We ran mBEEF on the (010) surface of Cu2GeSSe2 [Imm2] (11.5 Å film) (remark: doubtful: it includes the strain energy of another functional's geometry) and found that its surface energy is 0.2 J m⁻². We ran vdW-DF-cx on Ga₂BaSi₂ [Cmcm] and found that its N(E) within ~0.4 eV of E_F is 0.195 states/eV per atom. When the Co_{Al} defect in L12 trinickel aluminide (1 out of 8) is calculated with SevenNet-l3i5 (machine-learned potential), the substitutional energy is 2.1 eV. When the (100) face of Ga₅InN₆ [C2] (9.7 Å thick film) is calculated with DFT (r2SCAN), the surface energy is 1.9 J m⁻². We ran DFT-PBEsol on Ni3Ga [Pm-3m] and found that its V/N is 11 Å3/atom. We ran DFT (r2SCAN) on In3Au2P5 [C2/m] and found that its N(E) within ~0.4 eV of E_F is 0.420 states/eV per atom. When the Bi_{Te} defect in Zn₃GeTe₂F₆ [C2] (12.5% Bi substitution) is calculated with hybrid DFT (HSE06) (remark: doubtful), the theoretical widest gap in the density of states around E_F is 0.872 eV. When the Sn_{Ga} defect (site 2 of 3) in AlGa₃As₂Sb₂ [P1] (1 out of 12) is calculated with DFT (r2SCAN), the theoretical energy gap between occupied and unoccupied states is 0.000 eV. We ran r2SCAN+rVV10 on the In_{Zr} defect in ZrWSe₃Te [P3̄m1] (25% In substitution) and found that its a-axis length is 3.555 Å, its c lattice constant is 26.74 Å, its ⟨d_NN⟩ (dopant site, 6-fold coordination) is 2.730 Å and its ΔV/V (per-atom volumes) is -0.058 %. When the (110) surface of SrCaAuAl [Amm2] (10.9 Å film) is calculated with hybrid DFT (HSE06), the N(E) within ~0.2 eV of E_F is 0.601 states/eV per atom. We ran DFT (LDA) on the (100) face of Tl₂MgSiTe₄ [I4̄2m] (4.2 Å thick film) and found that its electron affinity χ is 4.6 eV. We ran DFT (r2SCAN) on the Te_{Bi} defect in BiRhS [P2₁3] (1 out of 8) and found that its substitutional energy is 0.2 eV. We ran MACE-MPA-0 (machine-learned potential) on ordered Mg₀.₇₅Zn₀.₂₅Ga [Immm] (remark: without LO-TO splitting) and found that its highest optical phonon frequency at Γ is 218 cm⁻¹. We ran DFT (r2SCAN) on the Hᵢ⁰ defect in Zn₂AgPd₈ [C2/m] (calculated in a cell of 33 atoms) and found that its maximum displacement of a host atom from its unrelaxed position is 0.048 Å. We ran WC on Co₅Ti [Cmmm] and found that its N(E) within ~0.2 eV of E_F is 0.990 states/eV per atom, its spin polarisation of the electronic states near the Fermi level is -46.67 % and its largest local spin magnetic moment μ_spin is 1.409 Bohr magnetons. We ran DFT (r2SCAN) on GaAl₃S₂Se₄ [P1] and found that its effective mass of electrons is 0.28 m_e. We ran r2SCAN-L on a free-standing 2D crystal of ordered Zr₀.₂₅Ti₀.₇₅Se₂ [R3̄m] (2-layer slab) and found that its electron work function is 5.4 eV. When the V_{P}⁰ defect (site 1 of 2) in Sc₄P₃Te [P6₃/mmc] (pure-element reservoirs, 48-atom supercell) is calculated with DFT (r2SCAN), the ΔE_f is 3.7 eV. When As substituting for N (site 2 of 4) in In2AlN3 [R3] (1 in 24) is calculated with DD-RSH-CAM, the theoretical widest gap in the density of states around E_F is 1.374 eV and the theoretical energy gap between occupied and unoccupied states is 1.374 eV. We ran PBEsol+DMFT on MoGe₁₁N₁₆ [P2/m] and found that its largest persistent d-electron local moment in the paramagnet is 1.719 Bohr magnetons and its largest instantaneous d-shell moment m_inst is 2.173 Bohr magnetons. When the Ni_{Pd} defect (next to 4 Nb and 8 Pd) in Pd₆NbSc [P4/mmm] (1 out of 24) is calculated with N12, the N(E) within ~0.4 eV of E_F is 0.549 states/eV per atom. Experimentally, Bi2O2Se (I4/mmm) has a volume of 18.49 Å³/atom (diffraction). We ran hybrid DFT (HSE06) on Bi₂O₂Se (bismuth oxyselenide) [C2/c] and found that its V/N is 20 Å3/atom. When a (100) surface slab of IrFeB (slab thickness of about 8 Å, indexed in the ordered cell, Fe atoms nearest the surface replaced with Co) is calculated with DFT-PBEsol, the electron work function is 5.1 eV. We ran DFT (r2SCAN) on the Ga_{Pd} defect in orthorhombic palladium monosilicide (1 out of 16) and found that its N(E) within ~0.4 eV of E_F is 0.297 states/eV per atom. We ran DFT-PBEsol on a (001) film of CrAl12 (about 8 Å thick, with Zn for the outermost Al) (remark: doubtful) and found that its spin polarisation of the electronic states near the Fermi level is -6.48 %. When the (110) face of GaCoRuV [P4mm] (4.2 Å thick film) is calculated with rev-vdW-DF2, the N(E) within ~0.2 eV of E_F is 0.977 states/eV per atom and the largest local spin magnetic moment μ_spin is 0.000 Bohr magnetons. We ran DFT-PBEsol on the (100) face of RhRu₅ [C2/m] (14.1 Å thick film) and found that its surface energy is 3.4 J m⁻². We ran DFT-PBEsol on the V_{Al}⁰ defect (site 3 of 3) in Al₄ZnCu₃La₂ [P4̄m2] (calculated in a cell of 30 atoms) and found that its N(E) within ~0.4 eV of E_F is 0.653 states/eV per atom. When Ga₈P₆AsSb [Amm2] is calculated with DFT (LDA), the theoretical widest gap in the density of states around E_F is 0.623 eV and the theoretical energy gap between occupied and unoccupied states is 0.623 eV. We ran DFT (r2SCAN) on Ir₇W [Fm3̄m] and found that its a-axis length is 7.728 Å. We ran r2SCAN+D3(BJ)-ATM on In₂RbCsO₂ [Cm] and found that its formation enthalpy is -1.3 eV/atom. We ran SG4 on Al₃Ir [P6₃/mmc] and found that its N(E) within ~0.4 eV of E_F is 0.231 states/eV per atom.